First-principles data

* Zr3TiN2 (space group Amm2): r2SCAN electronic DOS in a window of about ±0.2 eV centered on the Fermi energy 0.463 states/eV per atom
* ordered Pt$_{2}$Si$_{0.75}$Ge$_{0.25}$ (space group I4/mmm, #139): PET-OMat-S (machine-learned potential) formation energy from the elements -0.63 eV per atom
* PtGeO$_{3}$ (space group Cc, #9): PBEsol (remark: without LO-TO splitting) highest phonon wavenumber at q = 0 (without LO–TO splitting) 680 cm-1
* Ta2NbCN2 (space group Amm2), (010) surface, 13.7 Å film: LDA mean nearest-neighbour (NN) spacing 2.053 angstrom, height difference between the highest and lowest nuclei in the film 12.68 angstrom, shortest nearest-neighbor distance 1.971 angstrom
* NaLaW2O8 (space group C2), neutral O vacancy (site 1 of 2), 24-atom cell: r2SCAN average displacement of first-nearest-neighbor atoms away from the defect site 0.036 angstrom, largest displacement magnitude among host-lattice atoms 0.180 angstrom
* Ta$_{2}$VC$_{3}$ (space group I4/mmm, #139), Sc substitutional on Ta, 25% Sc doping: PBE electronic DOS in a window of about ±0.4 eV centered on the Fermi energy 0.436 states/eV per atom
* cubic AlP, (110) face, 11.6 Å thick layer: LDA electron affinity (EA) 4.60 eV
* BiSb$_{3}$Se$_{3}$Te$_{3}$ (space group Cm, #8), 2D form, 1-layer-thick film: HSE06@PBE computed min. direct gap 1.315 eV
* PbSO$_{3}$ (space group P2$_{1}$/m, #11), (010) face, 10.8 Å thick layer: r2SCAN electron affinity (EA) 2.85 eV
* NiSi, slab model of the (001) surface, thickness ≈ 9 Å: PBEsol electronic DOS in a window of about ±0.2 eV centered on the Fermi energy 0.331 states/eV per atom
* MoSe$_{2}$ (space group P6$_{3}$/mmc, #194), with -3% equibiaxial strain applied parallel to (0001): PBE+D3(BJ) lattice parameter a 3.180 angstrom, lattice constant c 12.88 angstrom [measured: unstrained MoSe2 (P63/mmc): a = 3.291, c = 12.937 Å (powder XRD)]
* ScTaPt$_{2}$ (space group Amm2, #38): PBEsol lattice parameter a 4.535 angstrom, cell length b 2.892 angstrom, lattice constant c 10.24 angstrom, mass density 15.24 g/cm^3, mean nearest-neighbour (NN) spacing 2.678 angstrom, shortest nearest-neighbor distance 2.656 angstrom
* Sr3ZrHf2O9 (space group Cmmm): r2SCAN (remark: doubtful: it includes the strain energy of another functional's geometry) formation energy from the elements -3.68 eV per atom
* Cd$_{10}$Se$_{8}$TeS (space group C222, #21): PBE directionally averaged hole effective mass (harmonic mean) 0.150 mₑ, excess enthalpy over a mechanical mixture of I-4m2 Cd$_{5}$Se$_{4}$Te and I-4m2 Cd$_{5}$Se$_{4}$S 0.517 meV/atom
* ordered Ge$_{0.875}$Si$_{0.125}$ (space group P3m1, #156): PBEsol lattice parameter a 3.991 angstrom, lattice constant c 13.06 angstrom
* MgBe2N2 (space group P-3m1): PBEsol lattice parameter a 2.940 angstrom, lattice constant c 5.065 angstrom, mass density 3.081 g/cm^3, mean nearest-neighbour (NN) spacing 1.851 angstrom, average nearest-neighbor distance around N (CN = 4) 1.767 angstrom [measured: a = 2.955, c = 5.088 Å (diffraction)]
* wurtzite AlN (space group P6$_{3}$mc, #186), (11-20) face, 9.4 Å thick layer: HSE03 VBM depth below vacuum 6.52 eV [measured: AlN (P63mc): ionisation energy = 9.5 eV (air-exposed epitaxial film, unchanged after sputter and anneal, synchrotron ARUPS)]
* Fe$_{2}$PtPd (space group Pmmm, #47), (110) face, 8.7 Å thick layer: LDA (remark: doubtful: it includes the strain energy of another functional's geometry) surface energy γ 2.46 J/m²
* ordered W$_{0.75}$Mo$_{0.25}$Se$_{2}$ (space group P-6m2, #187), neutral vacancy on the Se sublattice (site 2 of 4), 36-atom host supercell, chemical potentials taken from the elemental phases: vdW-DF-cx (remark: doubtful: it includes the strain energy of another functional's geometry) defect formation enthalpy ΔH$_{f}$ 3.06 eV
* PbFCl-type BaFCl, (100) face, 11.1 Å thick layer: LDA (remark: doubtful: it includes the strain energy of another functional's geometry) surface energy γ 0.54 J/m²
* TiVSi4 (space group F222), (110) surface, 8.1 Å film: LDA work function φ 4.38 eV
* YB$_{12}$ (space group Fm-3m, #225), (001) face, 7.5 Å thick layer: r2SCAN electronic DOS in a window of about ±0.2 eV centered on the Fermi energy 0.289 states/eV per atom
* TaWMo$_{2}$P$_{4}$ (space group Cm, #8), neutral vacancy on the P sublattice (next to 3 Mo, 1 Ta and 2 W), 24-atom host supercell, chemical potentials taken from the elemental phases: LDA (remark: doubtful: it includes the strain energy of another functional's geometry) defect formation enthalpy ΔH$_{f}$ 3.97 eV
* Sn$_{4}$GeSeTe$_{4}$ (space group R3m, #160), (11-20) face, 4.4 Å thick layer: LDA VBM depth below vacuum 4.95 eV
* ordered Cd$_{0.5}$Zn$_{0.5}$O (space group Cm, #8), Mn substitutional on Zn, 11.1% Mn-doped, at a (10-10) biaxial strain of +3% (ordered structure's axes): r2SCAN net spin magnetization integrated over the cell 4.926 Bohr magnetons, maximum spin magnetic moment on a single atom 3.902 Bohr magnetons
* LiFeN (space group P6$_{3}$mc, #186), (11-20) face, 8.8 Å thick layer: PET-OMat-S (machine-learned potential) surface energy γ 1.15 J/m²
* L10 NiFe (space group P4/mmm), (101) surface, 8.2 Å film: revPBE magnetic moment 1.71 μB per atom
* GaSe (space group P-6m2), sheet, 1 layer: PET-OMat-S+D3(BJ) (machine-learned potential) formation energy from the elements -0.50 eV per atom
* FePd (space group R-3m, #166): EAM (force field) isotropic shear modulus μ (Hill approximation) 52.84 GPa, VRH-averaged elastic modulus E 143.8 GPa, elastic tensor component C$_{11}$ 269.6 GPa, elastic tensor component C$_{12}$ 135.7 GPa, elastic tensor component C$_{13}$ 113.7 GPa, elastic tensor component C$_{33}$ 282.3 GPa
* WMo2S6, neutral W-on-Mo antisite in a sheet, 36-atom cell, from the pure elements: PET-MAD-S 1.6 (machine-learned potential) defect formation enthalpy ΔH$_{f}$ 0.21 eV
* Ga2AlSb3 (space group Imm2), (010) surface, 19.5 Å film: PBE0@PBE electron affinity (EA) 3.51 eV
* WC-type WN: PBE formation energy from the elements -0.08 eV per atom [measured: formation enthalpy = -24.5 kJ/mol (δ, WC-type, 298 K)]